Q: What does rev-vdW-DF2 give for ordered Sn0.625Ge0.375O (Cm) (pressure: 1 GPa)?
A: The first-shell O bond distance (max.) is 2.415 Å and the dilatation ΔV/V is -3.685 %.

Task: estimate the SevenNet-l3i5 (machine-learned potential) result for GeSnO3 (Pm-3m) (on the lattice of GeTiO3).
Answer: polycrystalline shear modulus in the Voigt-Reuss-Hill approximation 91.94 GPa, Hill-averaged Young's modulus 252.1 GPa, C11 544.5 GPa, C12 215.3 GPa, C44 60.96 GPa and polycrystalline Poisson's ratio ν (Hill average) 0.371

Q: What does PBE give for Mo3Si (Pm-3n) (on the lattice of Cr3Si)?
A: The D(E) averaged from about 0.2 eV below to about 0.2 eV above EF is 0.355 states/eV per atom.

Q: What does LDA give for ScBi2GaO6 (R-3)?
A: The calculated band gap is 2.43 eV.

Q: What does MACE-MPA-0 (machine-learned potential) give for Fe2Co3Ni3 (P4mm) (-1.5% isotropic strain within the (001) plane)?
A: The E(ε) − E(0) is 3.428 meV per atom and the mean in-plane stress (negative in compression) is -3.532 GPa.

Q: What does MACE-MPA-0 (machine-learned potential) give for PtNi7Si8 (Cm) (pressure: 5 GPa)?
A: The atomic volume is 12.2 Å³/atom.

Task: estimate the HSE06@PBE result for Li2TaNbO6 (R-3).
Answer: calculated band gap 4.73 eV

Task: estimate the PBEsol result for BaZrO3 (I4/mcm) (under uniaxial strain of -0.5% in the [001] direction).
Answer: E(ε) − E(0) 0.335 meV per atom and uniaxial stress (+ tensile, − compressive) -1.370 GPa

Q: What does GFN1-xTB (tight binding) give for Si3C (R3m) (-2% uniaxial strain along [0001]) (remark: doubtful: it relaxed to a cell whose proportions differ from the given one's by over 8%)?
A: The atomic volume is 16.1 Å³/atom.

Task: estimate the MACE-MPA-0 (machine-learned potential) result for HfTi2SiO8 (C2/m) (-2% isotropic strain within the (001) plane).
Answer: atomic volume 10.2 Å³/atom

Q: What does r2SCAN give for Nb3Si (Pm-3m) (on the lattice of Nb3Ge)?
A: The avg. NN distance rNN is 2.890 Å and the average distance from the Si site to its 12 nearest neighbors is 2.890 Å.

Q: What does SevenNet-l3i5 (machine-learned potential) give for Pb2TiNbO6 (P4/mmm)?
A: The lowest zone-center optical phonon frequency (negative if imaginary) is -39.23 cm-1.

Q: What does PBEsol give for Ti2CrN3 (Immm) (-0.8% isotropic strain within the (001) plane)?
A: The net magnetic moment μ is 0.32 μB per atom.

Task: estimate the rev-vdW-DF2 result for TiSnNbTe6 (Cm) (remark: doubtful).
Answer: D(E) averaged from about 0.2 eV below to about 0.2 eV above EF 0.429 states/eV per atom

Q: What does PBEsol+D3(BJ) give for Ga2PAs (P3m1) (remark: without LO-TO splitting)?
A: The highest-frequency Γ mode without LO–TO splitting is 365 cm-1.

Q: What does WC give for a two-dimensional crystal of ordered Sn0.5Ge0.5O (εxx = +2.4%, other strain components zero, x ∥ shortest lattice vector)?
A: The E_vac − E_VBM is 5.35 eV.

Task: estimate the r2SCAN result for RhCuAl2 (P4mm).
Answer: formation energy per atom -0.52 eV atom⁻¹

Q: What does PET-MAD-S 1.6 (machine-learned potential) give for a two-dimensional crystal of InGaSeTe (strained +2.4% along both in-plane axes)?
A: The E(ε) − E(0) is 8.294 meV per atom and the mean in-plane stress (σxx + σyy)/2 (negative in compression) is 1.480 N/m.

Experimentally, CaTiO3 (Pnma) has a volume of 11.17 Å³/atom (298 K, diffraction).
Q: What does PBEsol give for CaTiO3 (Amm2)?
A: The atomic volume is 11.5 Å³/atom.

Q: What does PBE give for AlGaNAs (R3m)?
A: The atomic volume is 19.2 Å³/atom.

Task: estimate the PBE result for CsMnSb (P4/nmm).
Answer: atomic volume 34.0 Å³/atom

Task: estimate the PBEsol result for TaTiN (P31m).
Answer: D(E) averaged from about 0.2 eV below to about 0.2 eV above EF 0.429 states/eV per atom

Task: estimate the PBE result for HfGeSiSe6 (P2).
Answer: atomic volume 38.3 Å³/atom

Task: estimate the PW91 result for Cu2InGaO4 (P-3m1).
Answer: conduction-band effective mass 0.45 mₑ